Computed values

| Formula | Symmetry | Functional | Result | experiment |
|---|---|---|---|---|
| Cs₇RbTe₂S₁₀ | P1 | DFT-HSE06 | theoretical least direct gap 2.24 eV; theoretical band gap with spin-orbit coupling 2.24 eV | - |
| vanadium oxide (V₂O₅) | P4/n | r2SCAN+rVV10 | theoretical least direct gap 1.64 eV | V2O5 (Pmmn): smallest direct gap = 2.3 eV (powder, diffuse reflectance) |
| ZnC₂PH₆F | P2₁/c | DFT-HSE06 | theoretical least direct gap 4.11 eV | - |
| RbMn2AuAs2 | I4/mmm | DFT-HSE06 | theoretical least direct gap 1.24 eV | - |